First-principles data

Q: What does DFT-r2SCAN give for Ba2RuO5 (#123)?
A: The average volume per atom is 16.6 Å^3/atom.

Task: estimate the r2SCAN+rVV10 result for Ca3U2O9 (#15).
Answer: average volume per atom 15.5 Å^3/atom

Task: estimate the PBE0 result for Ca2AgCdO4 (#12).
Answer: average volume per atom 13.4 Å^3/atom

Q: What does DFT-r2SCAN give for Cs2SrPbSn3 (#31)?
A: The average volume per atom is 43.2 Å^3/atom.

Task: estimate the DFT-r2SCAN result for KUTaO6 (F-43m).
Answer: average volume per atom 14.9 Å^3/atom

Task: estimate the r2SCAN+rVV10 result for LiBaP (#187).
Answer: average volume per atom 25.1 Å^3/atom

Q: What does r2SCANh give for LaCuOSe (P4/nmm)?
A: The average volume per atom is 18.1 Å^3/atom.
Experiment gives LaCuOSe (P4/nmm) a volume of 18.19 Å³/atom (diffraction).

Task: estimate the DFT-r2SCAN result for Mn2CoPt4 (#10).
Answer: average volume per atom 14.4 Å^3/atom

Q: What does DFT-r2SCAN give for NaMg4Ag5 (#83) (spin polarisation off)?
A: The average volume per atom is 18.8 Å^3/atom.

Q: What does r2SCAN+U give for NiTcO3 (#52)?
A: The average volume per atom is 10.8 Å^3/atom.

Task: estimate the DFT-r2SCAN result for La2PtSi3 (#191).
Answer: average volume per atom 22.0 Å^3/atom

Q: What does DFT-r2SCAN give for Ti2In (P-3m1)?
A: The average volume per atom is 18.7 Å^3/atom.

Task: estimate the r2SCAN+D3 result for CaF2·4H2O (#1).
Answer: average volume per atom 9.0 Å^3/atom

Task: estimate the DFT-r2SCAN result for Ca5InSi2 (I4/mcm).
Answer: average volume per atom 28.9 Å^3/atom

Task: estimate the r2SCAN+rVV10 result for LiAgIn2Se4 (I-4).
Answer: average volume per atom 26.7 Å^3/atom

Task: estimate the DFT-r2SCAN result for Sc6Ru2Ga (#71).
Answer: average volume per atom 20.4 Å^3/atom

Q: What does DFT-r2SCAN give for Na3Ta3O6(BO3)2 (#189)?
A: The average volume per atom is 12.6 Å^3/atom.

Task: estimate the r2SCAN+U result for K3W2Cl9 (#146).
Answer: average volume per atom 28.4 Å^3/atom
Experiment gives K3W2Cl9 (P63/m) a volume of 25.86 Å³/atom (diffraction).

Q: What does DFT-r2SCAN give for MgGe2F6 (#14)?
A: The average volume per atom is 18.4 Å^3/atom.

Task: estimate the r2SCANh result for LiSrNbS4 (#82).
Answer: average volume per atom 24.9 Å^3/atom

Task: estimate the r2SCAN+rVV10 result for Ba2Sr3Cl9 (#59).
Answer: average volume per atom 27.8 Å^3/atom

Task: estimate the DFT-r2SCAN result for Sc2CoCuSn2 (#156).
Answer: average volume per atom 18.9 Å^3/atom

Task: estimate the DFT-PBE result for RhTe2 (#205).
Answer: average volume per atom 23.2 Å^3/atom
Measurements on it find a volume of 22.27 Å³/atom (diffraction).

Q: What does DFT-PBE give for ScFeCo (P4122)?
A: The average volume per atom is 14.1 Å^3/atom.

Task: estimate the DFT-r2SCAN result for Be(OH)2 (#144).
Answer: average volume per atom 7.1 Å^3/atom
As measured, Be(OH)2 (P212121) has a volume of 7.36 Å³/atom (5 K, diffraction).

Task: estimate the DFT-PBE result for Rh2Te (Pnma).
Answer: average volume per atom 17.2 Å^3/atom

Task: estimate the DFT-r2SCAN result for BaAl2Si2 (#63).
Answer: average volume per atom 24.0 Å^3/atom
In experiments on BaAl2Si2 (Pnma), the volume is 23.17 Å³/atom (90 K, diffraction).

Q: What does DFT-HSE06 give for BiCuGa2Te2 (I-4m2)?
A: The average volume per atom is 29.1 Å^3/atom.

Task: estimate the HSEsol result for Na2TlTaTe4 (#121).
Answer: average volume per atom 32.1 Å^3/atom

Task: estimate the r2SCAN+rVV10 result for BeGeF4 (#85).
Answer: average volume per atom 11.9 Å^3/atom

Task: estimate the DFT-PBE result for YAuH2 (#156).
Answer: average volume per atom 14.6 Å^3/atom

Q: What does DFT-r2SCAN give for FrLiS (#198)?
A: The average volume per atom is 28.2 Å^3/atom.